{"compound": "InGa2As3", "space_group": "I-4m2, No. 119", "method": "PBEsol", "volume [Å³/atom]": 24.5}
{"compound": "KCo2Zn9", "space_group": "P6/mmm, No. 191", "system": "at 9 GPa", "method": "r²SCAN", "volume [Å³/atom]": 13.9}
{"compound": "MoTiTe4", "space_group": "P4/mmm, No. 123", "system": "(001) biaxial strain, ε = -1.5%", "method": "SevenNet-0 (machine-learned potential)", "volume [Å³/atom]": 25.3}
{"compound": "ZrWO5", "space_group": "Pm, No. 6", "system": "(001) biaxial strain, ε = +1%", "method": "rev-vdW-DF2", "volume [Å³/atom]": 13.8}
{"compound": "SiGe", "space_group": "Amm2, No. 38", "system": "(100) biaxial strain, ε = +2.4%", "method": "r²SCAN", "volume [Å³/atom]": 22.3}
{"compound": "LiZn", "space_group": "Pm-3m, No. 221", "method": "PET-OMat-S (machine-learned potential)", "volume [Å³/atom]": 14.7, "measured": "LiZn (Fd-3m): volume = 15.14 Å³/atom (diffraction)"}
{"compound": "W3MoS4Se4", "space_group": "Cm, No. 8", "method": "GFN1-xTB (tight binding)", "volume [Å³/atom]": 18.0}
{"compound": "BaLaScO4", "space_group": "I4mm, No. 107", "method": "SevenNet-0+D3(BJ) (machine-learned potential)", "volume [Å³/atom]": 15.4}
{"compound": "In2TeSe", "space_group": "R3m, No. 160", "system": "at 8 GPa", "method": "LDA", "volume [Å³/atom]": 25.8}
{"compound": "FePt", "space_group": "R-3m, No. 166", "method": "MACE-MPA-0 (machine-learned potential)", "volume [Å³/atom]": 14.2, "measured": "FePt (P4/mmm): volume = 13.70 Å³/atom (diffraction)"}
{"compound": "NbP", "space_group": "I4_1md, No. 109", "method": "revPBE", "volume [Å³/atom]": 16.1}
{"compound": "GaAl5As6", "space_group": "Cm, No. 8", "method": "r²SCAN", "volume [Å³/atom]": 22.9}